Computed values

At the hybrid DFT (HSE06) level, the tetragonal Ni2 Si2 Zr1(100) surface [P4/nmm] (film thickness 3.8 Å) shows a DOS within ~0.2 eV of EF of 0.316 states/eV per atom.

At the DFT (r2SCAN) level, the tetragonal Ba1 Ca1 Zn1(110) surface [P4/mmm] (film thickness 10.9 Å) shows a DOS within ~0.2 eV of EF of 1.007 states/eV per atom.

According to DFT-PBEsol, rhombohedral Al3 Cu1 Ti4 [R3m] has a DOS within ~0.2 eV of EF of 0.799 states/eV per atom.

At the DFT-PBEsol level, the (110) surface of CoNiAs [F-43m] (3.8 Å film) shows a DOS within ~0.2 eV of EF of 1.045 states/eV per atom.

According to r2SCAN+SOC, trigonal Al1 In1 Pt4 Y2 [P3̄m1] has a DOS within ~0.2 eV of EF of 0.506 states/eV per atom.

At the DFT (LDA) level, the (10-10) surface of MgNi2In [P63/mmc] (7.4 Å film) (remark: doubtful) shows a DOS within ~0.2 eV of EF of 0.691 states/eV per atom.

At the DFT-PBEsol level, the orthorhombic Ba2 Pd1 Sr3(010) surface [Immm] (film thickness 11.9 Å) shows a DOS within ~0.2 eV of EF of 1.010 states/eV per atom.

At the HSE12s+SOC level, the tetragonal Ag2 Ca3(100) surface [P4/mbm] (film thickness 4.0 Å) (remark: doubtful) shows a DOS within ~0.2 eV of EF of 0.748 states/eV per atom.

According to DFT (r2SCAN), the rhombohedral Co3 Ni3 Ru1(112̄0) surface [R3m] (film thickness 3.8 Å) has a DOS within ~0.2 eV of EF of 0.932 states/eV per atom, a spin polarisation of the electronic states near the Fermi level of -57.48 % and a largest local spin magnetic moment μ_spin of 2.156 μ_B.

According to HSEsol, a (001)-oriented slab of Ta2 Ti1 W8 (thickness: approx. 14 Å, indexing: ordered cell, substitution: Mo for outermost W) has a DOS within ~0.2 eV of EF of 0.545 states/eV per atom.

According to BLYP, LaZnSi [P63/mmc] has a DOS within ~0.2 eV of EF of 0.726 states/eV per atom.

At the DFT-PBEsol level, the cubic Ir1 Mn2 Si1(110) surface [F4̄3m] (film thickness 8.1 Å) (remark: doubtful) shows a DOS within ~0.2 eV of EF of 0.841 states/eV per atom, a spin polarisation of the electronic states near the Fermi level of -5.57 % and a largest local spin magnetic moment μ_spin of 3.343 μ_B.

At the DFT (r2SCAN) level, the tetragonal B2 Cr1 W1(100) surface [I4₁md] (film thickness 4.5 Å) (remark: doubtful) shows a DOS within ~0.2 eV of EF of 0.523 states/eV per atom, a spin polarisation of the electronic states near the Fermi level of 4.26 % and a largest local spin magnetic moment μ_spin of 1.933 μ_B.

At the DFT-PBEsol level, tetragonal Co2 Sn1 Ti1 [P4/mmm] shows a DOS within ~0.2 eV of EF of 0.770 states/eV per atom, a mean Fermi speed of 1.956 10⁵ m/s, a spin polarisation of the electronic states near the Fermi level of -29.21 % and a largest local spin magnetic moment μ_spin of 0.740 μ_B. Experiment gives Co2 Sn1 Ti1 (Fm-3m) an ordered moment of 1.03 μB (for Co, Moment per Co).

At the HSE12 level, the (11-20) surface of TiNb2Ru3 [P-3m1] (4.4 Å film) shows a DOS within ~0.2 eV of EF of 0.560 states/eV per atom.

At the HSE03 level, rhombohedral Cl2 Lu2 Pb1 [R3̄m] shows a DOS within ~0.2 eV of EF of 0.094 states/eV per atom.

At the WC level, the tetragonal In8 Mg1(001) surface [I4/mmm] (film thickness 4.9 Å) shows a DOS within ~0.2 eV of EF of 0.716 states/eV per atom.

According to mBEEF, PtCu8 [I4/mmm] has a DOS within ~0.2 eV of EF of 0.287 states/eV per atom.

At the r2SCAN+SOC level, trigonal Li2 N2 U1 [P3̄m1] shows a DOS within ~0.2 eV of EF of 0.288 states/eV per atom, a largest local spin magnetic moment μ_spin of 1.848 μ_B and a largest orbital moment magnitude on any atom of 1.229 μ_B.

According to HISS, the tetragonal C1 O1 Ti4(110) surface [I4₁md] (film thickness 9.9 Å) has a DOS within ~0.2 eV of EF of 0.419 states/eV per atom.

At the DFT (LDA) level, the monoclinic Mo1 Ta3(010) surface [P2₁/m] (film thickness 9.2 Å) shows a DOS within ~0.2 eV of EF of 0.938 states/eV per atom.

At the DFT-PBEsol level, a (110)-oriented slab of Ca1 La1 (t_film ≈ 10 Å, surface ∥ parent {100}_cubic) shows a DOS within ~0.2 eV of EF of 1.545 states/eV per atom.

According to DFT (LDA), the tetragonal Al2 Ru3 W1(110) surface [P4/mmm] (film thickness 8.5 Å) has a DOS within ~0.2 eV of EF of 0.638 states/eV per atom.

At the DFT (r2SCAN) level, a (010)-oriented slab of In1 Nb2 Ti2 (thickness: approx. 11 Å, indexing: ordered cell, substitution: Sn for outermost In) (remark: doubtful: the cell isn't fully relaxed) shows a DOS within ~0.2 eV of EF of 0.924 states/eV per atom, a spin polarisation of the electronic states near the Fermi level of 27.08 % and a largest local spin magnetic moment μ_spin of 1.267 μ_B.

At the DFT (r2SCAN) level, the tetragonal Co3 Zn1(110) surface [P4/mmm] (film thickness 3.6 Å) shows a DOS within ~0.2 eV of EF of 0.789 states/eV per atom and a largest local spin magnetic moment μ_spin of 2.009 μ_B.

At the WC level, orthorhombic Pd1 Ru3 Si3 Zr2 [Amm2] shows a DOS within ~0.2 eV of EF of 0.685 states/eV per atom.

At the WC level, orthorhombic Cd2 Sr1 [Imma] shows a DOS within ~0.2 eV of EF of 0.670 states/eV per atom.

According to DFT-PBEsol, a (101̄0)-oriented slab of Mn4 Ti1 Zr1 (with a thickness of about 12 Å) has a DOS within ~0.2 eV of EF of 1.288 states/eV per atom.

At the DFT (r2SCAN) level, the tetragonal Co1 Mn1 Ni2(100) surface [I4/mmm] (film thickness 5.2 Å) shows a DOS within ~0.2 eV of EF of 0.696 states/eV per atom, a spin polarisation of the electronic states near the Fermi level of -53.95 % and a largest local spin magnetic moment μ_spin of 3.961 μ_B.

At the DFT (r2SCAN) level, the tetragonal Pd1 Ru4 Ti5(101) surface [P4/mmm] (film thickness 9.0 Å) shows a DOS within ~0.2 eV of EF of 0.761 states/eV per atom.

According to HSE12s, the orthorhombic Hf1 Pd2 Pt1(001) surface [Cmcm] (film thickness 9.2 Å) has a DOS within ~0.2 eV of EF of 0.250 states/eV per atom.

According to HSE06+D3(BJ), a sheet of Ni3GaTe2 [P63/mmc] (2 layers) has a DOS within ~0.2 eV of EF of 0.409 states/eV per atom.